Computed values

Formula & Symmetry & Method & Cell volume per atom [Å^3/atom] & lab value \\
\hline
Tl₂PBr & No. 123 & DFT-PBE & 27.9 & - \\
CoCu & No. 12 & MEAM (force field) & 11.6 & - \\
half-Heusler IrMnSb & - & MACE-MPA-0 (machine-learned potential) & 19.0 & - \\
α-Ta & - & DFT (LDA) & 17.3 & volume = 18.01 Å³/atom (diffraction) \\
antifluorite Mg₂Pb & - & DFT-r2SCAN & 26.9 & volume = 26.62 Å³/atom (diffraction) \\
omega-Ti & - & MEAM (force field) & 17.7 & Ti (P63/mmc): volume = 17.66 Å³/atom (diffraction) \\
Cu & - & TPSS & 11.4 & volume = 11.81 Å³/atom (diffraction) \\
Sc₂TiS₄Cl₂ & No. 139 & PET-OMat-S (machine-learned potential) & 28.9 & - \\